Crystal & Space group & Case & Functional & Remark & Result & observed \\
\hline
HfWZr2C4 & Pmmm & on the lattice of HfWTi2C4 & HSE & - & density of states within about 0.2 eV of the Fermi level 0.234 states/eV per atom & - \\
MgHf3P4 & Pm-3m & - & HSE & - & density of states within about 0.2 eV of the Fermi level 0.236 states/eV per atom & - \\
YLa$_{2}$Ga$_{3}$ & P4/mmm & - & HSE & - & bulk modulus 60 GPa & - \\
germanium dioxide (GeO$_{2}$) & I4$_{1}$/amd & - & PET-OMAD-S (machine-learned potential) & - & volume 10 Å³/atom & GeO2 (P42/mnm): volume = 9.23 Å³/atom (diffraction) \\
barium disilicide (BaSi$_{2}$) & P6/mmm & uniaxial strain ε = -0.5% along [11$\bar{2}$0] & r²SCAN & - & lattice constant a 4.125 Å; lattice constant c 5.117 Å; density 4.280 g/cm³; mean distance to the nearest neighbour 2.746 Å; shortest distance from Si to its first shell of neighbours 2.376 Å; longest distance from Si to its first shell of neighbours 2.377 Å & unstrained BaSi2 (P6/mmm): a = 4.39, c = 4.83 Å (diffraction); unstrained BaSi2 (orthorhombic BaSi2 type, Pnma): density = 3.54 g/cm³ \\
NiHf & P2$_{1}$/m & - & vdW-DF-cx & - & formation energy -0.5 eV/atom & NiHf (Cmcm): formation enthalpy = -96.6 kJ/mol, or -0.5006 eV/atom (298 K, direct synthesis calorimetry) \\
MoIr$_{2}$ & Cmcm & - & r²SCAN & - & formation energy -0.3 eV/atom & - \\
CoMn & Pm$\bar{3}$m & - & r²SCAN & - & theoretical band gap 0.0 eV & - \\
MgPb$_{2}$Ge$_{2}$S$_{5}$ & R3m & keeping the MgPb$_{2}$Sn$_{2}$S$_{5}$ lattice & HSE & - & theoretical smallest direct gap 1.764 eV & - \\
M-YTaO4 & C2/c & +3% uniaxial strain along [100], other dimensions held & PBE0 & without LO-TO splitting & highest zone-center phonon frequency 815 cm-1 & unstrained YTaO4 (C2/c): highest zone-centre phonon = 825 cm⁻¹ (powder, Raman at room temperature) \\
Ta$_{2}$AlC MAX phase & - & biaxially strained by -2% in the (11$\bar{2}$0) plane & GGA-PBEsol & - & volume 14 Å³/atom & - \\
Ca$_{5}$B$_{3}$O$_{9}$F & Cm & uniaxial strain ε = +1.5% along [010] & GGA-PBEsol & - & static dielectric constant 12 & - \\
CsSnFBr$_{2}$ & P2$_{1}$/m & - & PET-MAD-S 1.6+D3(BJ) (machine-learned potential) & - & volume 31 Å³/atom & - \\
Mg$_{4}$La & I4/m & - & PET-MAD-S 1.6 (machine-learned potential) & - & shear modulus (Hill average) 20.33 GPa; Young's modulus (Hill average) 51.06 GPa; elastic constant C11 61.46 GPa; elastic constant C12 25.06 GPa; elastic constant C13 16.50 GPa; elastic constant C33 74.66 GPa & - \\
HgZn$_{3}$SeTe$_{3}$ & Amm2 & - & HISS & - & theoretical smallest direct gap 1.216 eV & - \\
LuScIn & P4/nmm & - & r²SCAN & - & phonon-limited resistivity at 300 K 104 μΩ cm & - \\
PtN2 & Pa-3 & +2.4% biaxial strain in the (001) plane, other dimensions held & r²SCAN & - & lowest optical phonon at the zone centre (negative if imaginary) 167.1 cm⁻¹; mean electronic relative permittivity 21.75; long-wavelength refractive index (mean over directions) 4.664 & - \\
ordered Mg$_{0.5}$Zn$_{0.5}$O & Pmmn & biaxially strained by -0.75% in the (100) plane & rigid-ion Morse (force field) & - & volume 9 Å³/atom & - \\
SrCdH$_{2}$O$_{2}$F$_{2}$ & Pm & - & AFQMC & - & cohesive energy 4.057 eV/atom & - \\
Pb$_{2}$MgSnTe$_{4}$ & R3m & - & HSE & - & lowest optical phonon at the zone centre (negative if imaginary) 34.65 cm⁻¹ & - \\
PbAu2ZnGa & P3m1 & - & r²SCAN & doubtful: it relaxed to a cell whose proportions differ from the given one's by over 8% & volume 22 Å³/atom & - \\
low-pressure magnesium boron nitride & - & under uniaxial strain of +3% in the [1$\bar{1}$00] direction, other dimensions fixed & GGA-PBEsol & doubtful & static dielectric constant 10 & - \\
Mg2CdZnS4 & P-42m & - & r²SCAN+D3(BJ)-ATM & - & hole mass (harmonic mean over directions) 0.559 m_e; highest zone-centre vibration of the computed cell 355.5 cm⁻¹ & - \\
TaCr2 & Fd-3m & +2.25% biaxial strain in the (111) plane, other dimensions held & PET-OMat-S (machine-learned potential) & - & energy relative to the unstrained cell 22.00 meV/atom; mean in-plane stress, positive in tension 10.88 GPa & - \\